Calculated properties

Crystal	Space group	System	Theory	Remark	Computed band gap [eV]	lab value
Ge2STe	Pmc21	sheet, 2 layers	rSCAN	-	1.00	-
HfCoGe	Pnma	(001) surface, 3.6 Å film	HISS	-	0.00	-
Hf4Zr2MnZn5	Cm	-	optPBE-vdW	-	0.00	-
ZnAg2F5	Cmcm, No. 63	(010) facet, 10.8 Å film	r2SCAN	-	0.00	-
VTa2C2	R-3m, No. 166	(11-20) facet, 4.6 Å film	r²SCAN+SOC	-	0.00	-
CuSrBaGe	R3m, No. 160	(11-20) facet, 6.5 Å film	r2SCAN	-	0.00	-
AgW	Cmme, No. 67	(001) facet, 9.3 Å film	r2SCAN	-	0.00	-
AuPd4W	Pmmm, No. 47	-	HSE06	-	0.00	-
Cd2In2O5	R3m	-	vdW-DF2	-	0.19	-
PdTiSi	Pnma, No. 62	(010) facet, 7.5 Å film	HISS+SOC	-	0.00	-
HgCd4S3Te2	Cm, No. 8	(010) facet, 6.5 Å film	PBEsol	-	1.47	-
CuFeSb	R3m	(11-20) surface, 4.1 Å film	PBEsol	-	0.00	-
InSc3Li4Te8	C2/m, No. 12	-	HSE06	-	0.53	-
VScSb	-	thin (001)-oriented layer, about 13 Å thick (on the ordered crystal's own axes)	N12	-	0.00	-
Zn3BeS4	P-43m, No. 215	-	r2SCAN	-	3.39	-
Nb2TaGe6	C222, No. 21	(001) facet, 13.5 Å film	r²SCAN+D3(BJ)	-	0.00	-
Ga4Ag2Sc3	C2/m, No. 12	(010) facet, 8.8 Å film	HISS	-	0.00	-
Pd3Tl2Se2	R-3m	-	PBEsol+DMFT	-	0.00	-
Ti2SnN	R3m	(11-20) surface, 4.6 Å film	HSE06	-	0.00	-
WNbGe2Si2	C2/m, No. 12	(100) facet, 4.1 Å film	r2SCAN	-	0.00	-
Y3CBi	P4/mbm	(101) surface, 7.9 Å film	SG4	-	0.00	-
Cr2V5Ti	I4/mmm, No. 139	-	HSE06	-	0.00	-
GaCu2Pt5	Pbam, No. 55	(100) facet, 13.4 Å film	HISS	-	0.00	-
Ga8Mg	I4/mmm, No. 139	-	HISS	-	0.00	-
Co3Fe	R-3m, No. 166	-	HISS	-	0.00	-
InCsBr2	C2/c, No. 15	(001) facet, 6.7 Å film	r2SCAN	-	2.70	-
Co2Sb3	R-3c, No. 167	(10-11) facet, 10.5 Å film	HISS	-	0.00	-
GaZn2Sc3	P-3m1, No. 164	(11-20) facet, 7.0 Å film	HSE12s	-	0.00	-
FeTeS	P2/m, No. 10	-	HSE06	-	0.00	-
RbTiSe2	C2/c	(001) surface, 11.0 Å film	r2SCAN	doubtful: the gap is so narrow that the bands may be crossed or inverted	0.11	-
In6N3PAs2	P31m	(10-10) surface, 5.8 Å film	r²SCAN+D4	-	0.64	-
C40 TaSi2	P6422	(11-20) surface, 5.6 Å film	LDA	-	0.00	bulk TaSi2 (P6422): band gap 0 eV (a metal, no gap)